1. monoclinic LaVO4: DFT-PBE unit-cell edge length a 6.760 angstrom, lattice parameter b 7.342 angstrom, c lattice constant 8.457 angstrom, angle β between lattice vectors a and c 125.51 degrees [experiment: b = 7.283 Å (powder XRD at ambient pressure, on the paper's own axes)]
2. orthorhombic PbCl2: LAK unit-cell edge length a 7.792 angstrom, lattice parameter b 4.616 angstrom, c lattice constant 9.263 angstrom [experiment: a = 7.605 Å (compiled crystal data, on the paper's own axes)]
3. NbS2Cl2 [No. 12]: r2SCAN+D4 unit-cell edge length a 6.277 angstrom, lattice parameter b 11.117 angstrom, c lattice constant 6.753 angstrom, angle β between lattice vectors a and c 110.88 degrees [experiment: a = 6.278, b = 11.091, c = 6.693 Å (crystal structure determination, on the paper's own axes)]
4. InAlP2 [No. 122]: RPBE unit-cell edge length a 5.776 angstrom, c lattice constant 11.494 angstrom
5. Tl [P63/mmc]: AM05 unit-cell edge length a 3.484 angstrom, c lattice constant 5.522 angstrom [experiment: a = 3.46 Å (hex)]
6. CeNi2Al3 [No. 191]: r2SCAN+D4 unit-cell edge length a 5.247 angstrom, c lattice constant 4.012 angstrom [experiment: a = 5.329, c = 4.052 Å (polycrystal, powder X-ray diffraction)]
7. B2 RhGa: optB88-vdW unit-cell edge length a 3.039 angstrom [experiment: a = 3.01 Å (CsCl type)]
8. LiSn2As2 [No. 166]: vdW-DF3-opt2 unit-cell edge length a 4.016 angstrom, c lattice constant 25.261 angstrom